DFT results

compound; space group; case; functional; remark; result; experiment
SrBiS2F; P4/nmm; sheet, 2 layers; r2SCAN+D3(BJ); doubtful: the k-points may have missed a band edge, or a crossing of bands; electron affinity 4.33 eV; -
AgCuAl2(110); P4mm; 6.0 Å film; EAM (force field); -; surface energy 1.13 J/m2; -
CsRbSCl6; F-43m; Se substituting for S, 1 in 4; HSE06@PBE; -; "calculated widest gap near the Fermi level 3.092 eV; calculated gap between filled and empty levels 3.092 eV"; -
TiAl2; I41/amd; (001) surface, 6.0 Å film; LDA; doubtful: it includes the strain energy of another functional's geometry; surface energy 1.83 J/m2; -
Mg5Au; R32; Pt_{Au}, 1 in 4; PBEsol; doubtful; density of states within about 0.4 eV of the Fermi level 0.347 states/eV per atom; -
WMoSe3Te; C2/m; 2D sheet, 1 layer; rev-vdW-DF2; doubtful; electron affinity 4.19 eV; -
TiVO3; R3c; Zr_{Ti}, 1 in 8; PBE; -; "lattice constant a 5.050 Å; lattice constant c 14.26 Å; mean distance from the doped site to its 6 nearest neighbours 2.119 Å; change in volume per atom 1.669 %"; -
α-NaCoO2(11-20); -; 7.2 Å film; PBEsol; -; work function 3.29 eV; -
In2Ga2S3Se; P3m1; Se_{Ga}^0 (site 2 of 2), 32-atom cell; vdW-DF-cx; -; "calculated widest gap near the Fermi level 0.679 eV; calculated gap between filled and empty levels 0.000 eV"; -
CoSi2; -; (111)-oriented slab, about 9 Å thick; PBE; -; work function 5.14 eV; -
zinc-blende BP(110); F-43m; 6.4 Å film; HSE06; -; calculated smallest direct gap 2.369 eV; BP (F-43m): smallest direct gap = 4.25 eV (film, photo- and electroreflectance)
Bi3SbS4Br4; Pm; -; PBE+D3(BJ); -; "mean distance from Sb to its 5 nearest neighbours 2.763 Å; mean distance from Bi to its 5 nearest neighbours 2.830 Å"; -
WRh3(0001); P63/mmc; 8.7 Å film; PBEsol; -; density of states within about 0.2 eV of the Fermi level 1.108 states/eV per atom; -
Zn6Se3TeS2; P2; -; MACE-MPA-0 (machine-learned potential); -; bulk modulus 61 GPa; -
FeNi6Sb; P4/mmm; neutral Ni vacancy (next to 4 Fe and 8 Ni), 32-atom cell, from the pure elements; PET-OMat-S (machine-learned potential); -; defect formation energy 1.84 eV; -
Ru2FeSi; Fm-3m; (110) surface, 6.3 Å film; PET-OMat-S (machine-learned potential); -; surface energy 2.15 J/m2; -
AlGaN2(100); Pca21; 11.0 Å film; PBE; -; ionization energy 5.64 eV; -
WMoO6; Pmc21; 2D sheet, 2 layers; PBE0@PBE; doubtful; ionization energy 10.35 eV; -
Nb2RhGa; Pmmm; -; PW91; -; density of states within about 0.2 eV of the Fermi level 0.606 states/eV per atom; -
NiCu4(100); C2/m; 7.1 Å film; PW91; -; work function 4.49 eV; -
FeNiB2(010); Amm2; 5.7 Å film; PBEsol; -; surface energy 3.30 J/m2; -
Pd3Pt2NiSi3; Pm; -; revTPSS; -; density of states within about 0.4 eV of the Fermi level 0.239 states/eV per atom; -
Pt5NiGe3Si(010); Amm2; 3.5 Å film; MACE-MPA-0 (machine-learned potential); -; surface energy 0.80 J/m2; -
InAlN2(11-20); P3m1; 8.3 Å film; HSE06@PBE; -; calculated band gap 2.10 eV; Al0.5In0.5N (alloy, wurtzite, P63mc): optical gap = 2.56 eV (film, sputtered on sapphire, degenerate n-type 10^20-10^21 cm-3, Burstein-Moss shifted)